DFT results

We ran r²SCAN on Mg3ZnSe4 (P-43m) and found that its ΔEf is -1.30 eV/atom. When monoclinic O4SmTa (C2/c, monoclinic) is calculated with HSE06, the ΔEf is -3.36 eV/atom. When monoclinic CdCu2SSnTe3 (Cm, monoclinic) is calculated with r²SCAN+rVV10, the ΔEf is -0.30 eV/atom. We ran vdW-DF-cx on tetragonal NbSeTa (P4/nmm, tetragonal) and found that its ΔEf is -0.55 eV/atom. When tetragonal InKTe2 (I4/mcm, tetragonal) (spin polarization neglected) is calculated with r²SCAN+rVV10, the ΔEf is -0.88 eV/atom. When orthorhombic Mo2Si5Ti4 (Ibam, orthorhombic) is calculated with r²SCAN, the ΔEf is -0.67 eV/atom. We ran vdW-DF3-opt2 on β-GaS and found that its ΔEf is -0.68 eV/atom. In the lab, it shows a formation enthalpy of -210 kJ/mol (298 K). When monoclinic Hf3Rb2Te6 (C2/m, monoclinic) is calculated with r²SCAN+rVV10, the ΔEf is -1.07 eV/atom.